Calculated properties

dhcp La (P6$_{3}$/mmc) by r²SCAN+D4 -> orientation-averaged shear modulus G 12.7 GPa, E$_{iso}$ 32.2 GPa, effective isotropic Poisson ratio 0.268, elastic constant C$_{11}$ 41.0 GPa, elastic constant C$_{12}$ 18.2 GPa, elastic constant C$_{13}$ 10.6 GPa [lab value: shear modulus = 14.91 GPa (A3 (hexagonal)), Young's modulus = 37.9 GPa, Poisson's ratio = 0.288 (derived from other measured elastic data)]
L12 Rh$_{3}$Nb by PBEsol -> lattice parameter a 3.845 Å [lab value: a = 3.857 Å (diffraction)]